Simulation summary

Compound	Space group	Theory	Mean atomic volume [Å³ per atom]	expt.
Ti10CoSb5	I422	DFT (r2SCAN)	18	-
V7Au	Pm-3	DFT (r2SCAN)	14	-
KPbFe2I8	P1	r2SCAN+U+rVV10	42	-
CsNaMg2P2	P4mm	r2SCAN+rVV10	27	-
Tl2TeI2Cl4	I4/m	r2SCAN+rVV10	32	-
Sc8PdAg2	C2/m	DFT (r2SCAN)	22	-
C9H18B10	P-1	r2SCAN+rVV10	9	-
La4Al2O9	P2_1/c	DFT (r2SCAN)	16	-
SmCuTeS	Pbca	DFT (r2SCAN)	23	volume 22.36 Å³/atom (153 K, diffraction)
lead dioxide	P2_1/m	r2SCAN+rVV10	17	PbO2 (P42/mnm): volume 13.87 Å³/atom (diffraction)
ScPtGaSi	C2/m	DFT (r2SCAN)	16	-
Sr3CuAu	C2/m	DFT (r2SCAN)	34	-
C4H5NO3	P2_12_12_1	r2SCAN+rVV10	9	volume 9.41 Å³/atom (133 K, diffraction)
Tl3Ag(SeO4)2	P-3m1	DFT (r2SCAN)	17	-
C4H8N2O6U	C2/c	r2SCAN+rVV10	10	volume 10.05 Å³/atom (193 K, diffraction)
Li2CuPtO4	P2/m	r2SCAN+U	10	-
Mg2Cu2SbAs	Pm	DFT (r2SCAN)	18	-
Rb2PrPuO6	Fm-3m	DFT (r2SCAN)	17	-
Ti2NbPtN	P4/mmm	DFT (r2SCAN)	14	-
Li6Te2S	I4/mmm	DFT (r2SCAN)	20	-
C12H21NO3S	P2_1	r2SCAN+rVV10	9	-
Y12Ru3In2	I4/mmm	DFT (r2SCAN)	28	-
EuAl2CmO6	Imm2	DFT (r2SCAN)	10	-
K3Pb2Cl8	P-1	r2SCAN+rVV10	36	-